DFT results

Crystal & Symmetry & Case & Method & Volume per atom [Å^3/atom] & experiment \\
\hline
half-Heusler TiCoAs & F-43m & - & PBEsol & 14 & - \\
tetragonal ordered Ta$_{0.75}$Nb$_{0.25}$C & P4/mmm & - & r2SCAN & 11 & - \\
trigonal SrAlGeH & P3m1 & - & PET-OMAD-S (machine-learned potential) & 19 & - \\
Ca3PbS4 & Pm-3m & - & PET-OMAD-S (machine-learned potential) & 23 & - \\
rutile SnO$_2$ & P4$_2$/mnm & +1.5% biaxial strain in the (001) plane & rigid-ion Morse (force field) & 12 & unstrained SnO2 (P42/mnm): volume 11.92 Å³/atom (diffraction) \\
zircon-type ZrSiO$_4$ & - & at 20 GPa & PBE & 10 & ZrSiO4 (I41/amd) at ambient pressure: volume 10.86 Å³/atom (diffraction) \\
cubic CaCd$_3$O$_4$ & Pm-3m & - & PBEsol & 13 & - \\
L21 ScAg$_2$In & - & - & PBEsol & 19 & volume 18.97 Å³/atom (diffraction) \\
tetragonal LaAlGe & I4$_1$md & - & revPBE & 24 & volume 23.23 Å³/atom (diffraction) \\
tetragonal Al$_3$N$_2$As & I-4m2 & - & PET-MAD-S 1.6 (machine-learned potential) & 14 & - \\
tetragonal ZrTi$_2$TaN$_4$ & P4mm & - & revPBE & 11 & - \\
cubic SrCl$_2$ & - & - & PBEsol & 28 & volume 28.23 Å³/atom (diffraction) \\
trigonal ordered Hg$_{0.5}$Zn$_{0.5}$S & P3m1 & - & PBE+D4 & 23 & - \\
orthorhombic TiNbCN & Pmm2 & - & PBEsol & 11 & - \\
hexagonal La$_2$O$_2$S & - & - & PBEsol & 19 & volume 19.70 Å³/atom (diffraction) \\
LaAgSb2 & P4/nmm & at 4 GPa & PBEsol & 24 & - \\
cubic RbW$_3$ & Fm-3m & - & PBE & 18 & - \\
trigonal AlBPSb & P3m1 & at 12 GPa & PBEsol+D3(BJ) & 17 & - \\
zinc-blende GaAs & F-43m & - & r2SCAN & 23 & volume 22.59 Å³/atom (diffraction) \\
3C-SiC & - & +4.5% uniaxial strain along [111] & vdW-DF-cx & 11 & unstrained SiC (F-43m): volume 10.35 Å³/atom (diffraction) \\
tetragonal ordered Cs$_{0.5}$K$_{0.5}$H & P4/mmm & - & LDA & 25 & - \\
cubic ReO$_3$ & Pm-3m & at 20 GPa & r2SCAN & 12 & ReO3 (Pm-3m) at ambient pressure: volume 13.02 Å³/atom (diffraction) \\
trigonal BAl$_2$N$_3$ & P-3m1 & - & PBEsol & 7 & - \\
Heusler HfCu2Al & Fm-3m & - & PBEsol & 14 & - \\